First-principles data

1. Cs2Ca2PAs [P4mm], La substituting for Ca, 1 in 8: optB88-vdW computed maximum gap around the Fermi energy 1.395 eV, computed energy separation between the highest filled and lowest empty states 0.000 eV
2. Hf2ZrTiS8 [P3m1], neutral Zr-on-Hf antisite (site 1 of 2), 36-atom cell: LDA computed maximum gap around the Fermi energy 0.373 eV, computed energy separation between the highest filled and lowest empty states 0.373 eV
3. ordered Hf$_{0.5}$Zr$_{0.5}$O$_{2}$ [No. 115], under +1.2% of biaxial strain in the (001) plane: revTPSS computed maximum gap around the Fermi energy 4.137 eV, computed energy separation between the highest filled and lowest empty states 4.137 eV
4. wolframite-type MgWO4 [P2/c]: HISS computed maximum gap around the Fermi energy 5.822 eV, computed energy separation between the highest filled and lowest empty states 5.822 eV; vs lab value: band gap 4.06 eV (wolframite, direct, optical absorption)
5. BiRb$_{2}$CsF$_{6}$ [No. 146]: PBEsol computed maximum gap around the Fermi energy 4.872 eV, computed energy separation between the highest filled and lowest empty states 4.872 eV
6. Pb4SnSe2Te3 [C2/m]: MS-PBEl computed maximum gap around the Fermi energy 0.437 eV, computed energy separation between the highest filled and lowest empty states 0.437 eV
7. WSSe [Pmma]: vdW-DF3-opt1 computed maximum gap around the Fermi energy 0.910 eV, computed energy separation between the highest filled and lowest empty states 0.910 eV; vs lab value: WSSe (P3m1): optical gap 1.9 eV (film, 1 layer, 0 K, photoluminescence)
8. ZnCdGeO$_{4}$ [No. 24], Si replacing Ge, 1 in 4: HSEsol computed maximum gap around the Fermi energy 3.303 eV, computed energy separation between the highest filled and lowest empty states 3.303 eV
9. MgZn3SSe3 [Cm], Au substituting for Mg, 1 in 4: DD-r2SCANH (remark: doubtful: a missing or small moment may come from starting with too little spin, or none) computed maximum gap around the Fermi energy 2.247 eV, computed energy separation between the highest filled and lowest empty states 0.000 eV, cell spin magnetic moment 0.000 μ_B, largest atomic spin magnetic moment 0.000 μ_B
10. RaB$_{2}$PbO$_{6}$ [No. 148], neutral Cu at an interstitial site, 30-atom cell: HSE06 (remark: doubtful) computed maximum gap around the Fermi energy 2.199 eV
11. GeS$_{2}$ [No. 43], Bi replacing S (site 2 of 3), 1 in 24: PBEsol computed maximum gap around the Fermi energy 1.037 eV, computed energy separation between the highest filled and lowest empty states 0.487 eV; vs lab value: undoped GeS2 (amorphous): optical gap 3.15 eV
12. K$_{3}$BP$_{2}$ [No. 15], neutral P vacancy, 24-atom cell: HISS computed maximum gap around the Fermi energy 2.013 eV, computed energy separation between the highest filled and lowest empty states 0.546 eV, cell spin magnetic moment 1 μ_B, largest atomic spin magnetic moment 0.158 μ_B
13. Li2In2SiS6 [Cc], neutral In-on-Li antisite (site 2 of 2), 44-atom cell: PBEsol (remark: doubtful) computed maximum gap around the Fermi energy 1.165 eV; vs lab value: undoped Li2In2SiS6 (Cc): band gap 3.61 eV
14. Ge$_{2}$Bi$_{2}$STe$_{4}$ [No. 160], neutral Te vacancy (next to 3 Bi), 36-atom cell: LDA computed maximum gap around the Fermi energy 0.333 eV, computed energy separation between the highest filled and lowest empty states 0.333 eV
15. Pb$_{6}$S$_{2}$SeTe$_{3}$ [No. 5]: M11 computed maximum gap around the Fermi energy 5.652 eV, computed energy separation between the highest filled and lowest empty states 5.652 eV
16. Ge3Si3C8 [R3m], P substituting for Si (site 2 of 3), 8.33% P: HSE06 computed maximum gap around the Fermi energy 1.188 eV, computed energy separation between the highest filled and lowest empty states 0.000 eV
17. AlGa$_{2}$As$_{3}$ [No. 4], neutral As vacancy (next to 1 Al and 3 Ga), 72-atom cell: HLE16 computed maximum gap around the Fermi energy 0.698 eV, computed energy separation between the highest filled and lowest empty states 0.000 eV
18. rock-salt PbSe [No. 225]: HSE06 computed maximum gap around the Fermi energy 0.700 eV, computed energy separation between the highest filled and lowest empty states 0.700 eV; vs lab value: band gap 0.27 eV (powder, diffuse reflectance)
19. MgBiO3 [R3], Sc substituting for Mg (site 2 of 2), 1 in 8: LDA computed maximum gap around the Fermi energy 0.944 eV, computed energy separation between the highest filled and lowest empty states 0.000 eV
20. YbBO3 [R-3c], neutral Yb vacancy, 40-atom cell: r2SCAN+SOC (remark: 4f levels left out; 4f moments left out) computed maximum gap around the Fermi energy 5.692 eV, computed energy separation between the highest filled and lowest empty states 0.000 eV
21. Pb$_{6}$SeTe$_{5}$ [No. 47], neutral Pb vacancy (site 1 of 4), 24-atom cell: HSE06 computed maximum gap around the Fermi energy 1.201 eV, computed energy separation between the highest filled and lowest empty states 0.000 eV
22. chalcopyrite MgGeAs$_{2}$, Cu replacing Ge, 1 in 10: PBEsol+U computed maximum gap around the Fermi energy 0.602 eV, computed energy separation between the highest filled and lowest empty states 0.000 eV
23. Ga$_{2}$Ag$_{4}$Mg$_{2}$OF$_{13}$ [No. 1], close pair: HSE06 computed maximum gap around the Fermi energy 1.513 eV, computed energy separation between the highest filled and lowest empty states 1.379 eV, cell spin magnetic moment 2 μ_B, largest atomic spin magnetic moment 0.623 μ_B
24. Sr2LuBiO6 [P21/c]: LDA computed maximum gap around the Fermi energy 2.184 eV, computed energy separation between the highest filled and lowest empty states 1.999 eV